Computed values

r2SCAN, against HSE06's band edges run on chalcopyrite ZnGeP2 [I-42d], Si on P's site finished: distance of the deepest charge transition level from the closer band edge = 0.25 eV, acceptor energy level E_A measured from the top of the valence band = 0.25 eV, classical capture barrier height in the configuration coordinate diagram = 3.64 eV, peak position of the acceptor luminescence band = 1.49 eV
PBEsol run on Co7Pt [Fm-3m] finished: magnetic moment per atom = 1.49 Bohr magnetons per atom
r2SCAN run on TiTa2 [I4/mmm] finished: largest local moment = 0.81 μB, magnetic polarization J = 0.00 T, absolute spin polarisation at the Fermi level = 0.00 %, energy gain of the FM state over the most stable alternative spin configuration = -24 meV per magnetic atom
QSGW run on In2SnS [I-42d] finished: minimum vertical gap E_g,dir in qsGW = 0.25 eV
r2SCAN run on Sr3Si4 (112) [Immm] finished: work function = 3.04 eV
HSE06 run on CaAl2Se2S2 [Cccm] finished: average volume per atom = 23.7 A^3/atom
r2SCAN run on TbNb2Al4 [I4/mmm] finished: shear modulus = 81 GPa, Young's modulus E = 197 GPa
r2SCAN run on Y2O2(O2) [C2/m] finished: shear modulus = 48 GPa, Young's modulus E = 131 GPa
r2SCAN run on Pt2Se3 [R-3m], (0001) surface finished: ΔE_OH* (r2SCAN) = 1.85 eV, ΔE_OOH* (r2SCAN) = 5.16 eV, ΔE_ad(OH) − ΔE_ad(OOH) from DFT with r²SCAN = -3.311 eV
r2SCAN+rVV10 run on BaGa2I6 (10-14) [R3] (remark: perhaps lowered by a distortion) finished: surface energy γ = 0.19 J/m2
r2SCAN+U run on monoclinic FePO4 [P21/c] finished: average volume per atom = 13.9 A^3/atom [experimental value: volume = 13.69 Å³/atom (295 K, diffraction)]
r2SCAN run on LaY2Ge4 [Immm], (114) surface finished: work function = 3.47 eV